DFT results

Formula; Symmetry; System; Method; Remark; Result; lab value
In2TeSe; R3m; -; PBE+D3(BJ); -; volume per atom 32 Å3/atom; -
HgBr; I4/mmm; -; HSE06@PBE; -; theoretical Eg 2.7 eV; -
Cd3Mg2Se4Te; Cm; -; PBE; -; average electron effective mass 0.12 mₑ; -
ZrHf3N4; Cmmm; pressurized to 6 GPa; PBE; -; volume per atom 12 Å3/atom; -
AlN; F-43m; -; PBEsol; doubtful; hole conductivity effective mass (directional harmonic mean) 0.654 mₑ; -
Mg6TeSO12; R-3; -; SevenNet-l3i5 (machine-learned potential); -; volume per atom 11 Å3/atom; -
silicon carbide; P3m1; -; GFN1-xTB (tight binding); -; volume per atom 11 Å3/atom; SiC (R3m): volume = 10.34 Å³/atom (diffraction)
Nb2TaC3; Immm; -; MACE-MPA-0 (machine-learned potential); -; bulk modulus B 351 GPa; -
SiSn; C2/c; -; PBEsol; -; electronic density of states near the Fermi level (within about 0.2 eV) 0.271 states/eV per atom; -
LiV2O4; P21/m; -; PBE; -; "unit-cell parameter a 5.037 Å; unit-cell parameter b 5.795 Å; length of lattice vector c 5.299 Å; D_calc 3.712 g cm⁻³; average distance from each atom to its closest neighbor 1.933 Å; lattice parameter β (conventional cell) 91.25 deg"; -
NiRb2Te2; Immm; +1% axial strain in the [010] direction; PBE; -; volume per atom 35 Å3/atom; -
brownmillerite Sr2In2O5; Ima2; +1.6% uniaxial strain along [100]; r2SCAN; -; theoretical minimum direct band gap 1.393 eV; -
CuLi6Cl8; Fm-3m; -; PBE; -; "D_calc 2.382 g cm⁻³; average distance from each atom to its closest neighbor 2.517 Å; unit-cell parameter a 10.27 Å; average distance from the Cu site to its 6 nearest neighbors 2.458 Å"; -
Hf2Si3C3Sn2; R3m; -; LDA; -; electronic density of states near the Fermi level (within about 0.2 eV) 0.471 states/eV per atom; -
YScO3; P63/mmc; pressurized to 3 GPa; PBE; doubtful; average electron effective mass 0.54 mₑ; -
BiSbSe3; -; sheet, +1.2% biaxial strain in its plane; r2SCAN; doubtful; ionisation energy 5.9 eV; -